DFT results

Within rev-vdW-DF2, monoclinic Sn$_5$O$_6$ (P2$_1$/c) is found to have an average volume per atom of 17.9 A^3/atom. orthorhombic FeCoNi (Imm2) (-0.5% [010] uniaxial strain) was studied in PET-OMat-S (machine-learned potential), where its average volume per atom equals 11.1 A^3/atom. In experiments on unstrained MoN (P63mc), the volume is 10.01 Å³/atom (diffraction). Within PET-OMat-S (machine-learned potential), delta-molybdenum mononitride (P6$_3$mc) (biaxially strained by +0.75% in the (0001) plane) is found to have an average volume per atom of 10.2 A^3/atom. trigonal InAlN$_2$ (P3m1) (biaxially strained by +1% in the (0001) plane) was studied in SevenNet-0 (machine-learned potential), where its average volume per atom equals 13.5 A^3/atom. orthorhombic ZrPb$_2$O$_6$ (C222) was studied in DFT (PBE), where its average volume per atom equals 26.6 A^3/atom. Within AM05, tetragonal Zn$_3$Cd (I4/mmm) is found to have an average volume per atom of 15.4 A^3/atom. Within r2SCAN meta-GGA, Pt4SiGe3 (Pm) (+3% biaxial strain in the (001) plane) is found to have an average volume per atom of 16.6 A^3/atom. Within r2SCAN meta-GGA, hexagonal AuPd$_4$In$_3$ (P$\bar{6}$m2) is found to have an average volume per atom of 18.7 A^3/atom.